DFT results

| Compound | Symmetry | System | expt. | Theory | Remark | Calculated band gap [eV] |
|---|---|---|---|---|---|---|
| Ta-W-Ti compound Ta2W3Ti2 | R-3m | - | - | optB88-vdW | - | 0.0 |
| cadmium gold antimonide (CdAuSb) | P63mc | using the MgAuSb cell parameters | - | HSE | - | 0.0 |
| rubidium barium zinc sulfide (Rb2BaZn2S4) | P-1 | - | - | HSE | - | 3.1 |
| AgAuGa2Se8 | P-1 | - | - | HSE | - | 0.0 |
| Cu-Pb compound Cu7Pb | Fm-3m | - | - | WC | - | 0.0 |
| cesium cadmium zinc germanide (Cs4CdZnGe2) | C2/m | +3% equibiaxial strain in (001) | - | GLLB-SC | - | 1.2 |
| CdAg2SiSe4 | I-42m | - | - | MS0 | - | 0.8 |
| Al6NP4As | P3m1 | - | - | HSE | - | 1.1 |
| ZrPbSi2O7 | C2 | - | - | vdW-DF | - | 3.9 |
| Hf-Mo compound Hf7Mo | I4/mmm | - | - | vdW-DF-C09 | - | 0.0 |
| Hf-Ta-Mn compound HfTaMn2 | Fm-3m | - | - | GGA-PBEsol | - | 0.0 |
| Ga2Si2O7 | C2/m | -1.2% uniaxial strain parallel to [001] | - | RS-DDH | - | 6.8 |
| Al3Cu3Ni3NbTi2 | Imm2 | - | - | r²SCAN | - | 0.0 |
| Mg6Pb2Se4Te3S | Fmm2 | -3% equibiaxial strain in (001) | - | GLLB-SC | - | 2.5 |
| Ga2In4N3As3 | P3m1 | +0.75% equibiaxial strain in (0001) | - | r²SCAN | - | 0.0 |
| CdAl2O4 | P21/m | +1% biaxial strain in the (001) plane | - | HSE | - | 4.3 |
| delafossite CuLaO2 | - | -0.8% equibiaxial strain in (10-10) | - | r²SCAN | - | 2.6 |
| vanadium bismuth oxide (VBiO3) | Pm-3m | using the AlBiO3 cell parameters | - | GGA-PBEsol | - | 0.0 |
| C6Al2Cl10N2S4 | P-1 | at a pressure of 3 GPa | - | HISS | - | 1.8 |
| TaZnAl2 | I4/mmm | - | - | HSE12s | - | 0.0 |
| corundum-type V2O3 | R-3c | - | V2O3 (C2/c): band gap 0.6 eV (at an unstated temperature) | GGA-PBEsol | - | 0.0 |
| rocksalt ZnS | Fm-3m | -2.4% (001) biaxial strain, out-of-plane dimension fixed | unstrained ZnS (phase not stated): band gap 3.6 eV (bulk) | HSE | doubtful | 0.6 |
| Pt2MoSe5Te | P3m1 | - | - | rVV10 | - | 0.0 |
| Ba2PdS | Fd-3m | - | - | HSE | - | 1.4 |